ZnBeSi2N4 [Pc]
functional: QSGW
QSGW direct band gap: 7.43 eV

SbSiTe3 [R-3]
functional: QSGW
QSGW direct band gap: 0.84 eV
measured: band gap 0.6 eV (powder, optical absorption edge)

PbSnTeSe [R3m]
functional: QSGW
QSGW direct band gap: 0.53 eV

BeCdSn2P4 [I-4]
functional: QSGW
QSGW direct band gap: 1.82 eV

CdAs2 [I4122]
functional: QSGW
QSGW direct band gap: 1.54 eV

Ga2SiS [I-42d]
functional: QSGW
QSGW direct band gap: 2.62 eV

MgCd2Se3 [Imm2]
functional: QSGW
QSGW direct band gap: 3.13 eV

AgIn3As2Se2 [P-4m2]
functional: QSGW
QSGW direct band gap: 0.64 eV